{"compound": "marcasite-type RuAs2", "space_group": "Pnnm", "system": "+2% biaxial strain in the (001) plane", "method": "PET-MAD-S 1.6 (machine-learned potential)", "mean atomic volume [Å3/atom]": 17.4, "measured": "unstrained RuAs2 (Pnnm): volume = 16.61 Å³/atom (diffraction)"}
{"compound": "Ta2MoN3", "space_group": "P-6m2", "method": "LDA", "remark": "doubtful: it includes the strain energy of another functional's geometry", "ΔH_f [eV atom⁻¹]": -1.25}
{"compound": "fcc Ca", "space_group": "Fm-3m", "method": "r2SCAN", "mean atomic volume [Å3/atom]": 43.1, "measured": "volume = 43.63 Å³/atom (299 K, diffraction)"}
{"compound": "β-LiAl", "system": "+2% biaxial strain in (001), no Poisson relaxation", "method": "PET-OMat-S (machine-learned potential)", "E(ε) − E(0) [meV/atom]": 4.124, "average in-plane stress (σ_xx + σ_yy)/2 (tensile > 0) [GPa]": 1.993}
{"compound": "AgCuAl₃", "space_group": "P3m1", "method": "PBEsol", "elastic stiffness constant C33 [GPa]": 186.1, "elastic stiffness constant C44 [GPa]": 28.38, "direction-averaged ω_p [eV]": 6.010, "ab-plane unscreened plasma frequency [eV]": 6.178, "Drude plasma frequency for light polarized along c [eV]": 5.661, "orientationally averaged ρλ figure of merit [10⁻¹⁶ Ω m²]": 13.00}
{"compound": "antifluorite Na2Se", "space_group": "Fm-3m", "method": "LDA", "remark": "without LO-TO splitting", "highest phonon wavenumber at q = 0 (without LO–TO splitting) [1/cm]": 184}
{"compound": "Pb₄TeSe₃", "space_group": "Pm-3m", "method": "HSE06", "calculated bandgap [eV]": 0.62}
{"compound": "GaSbBP₃", "space_group": "P3m1", "method": "PET-OMat-S (machine-learned potential)", "elastic stiffness constant C11 [GPa]": 93.17, "elastic stiffness constant C12 [GPa]": 24.48, "elastic stiffness constant C13 [GPa]": 17.08, "elastic stiffness constant C33 [GPa]": 74.44, "elastic stiffness constant C44 [GPa]": -13.07}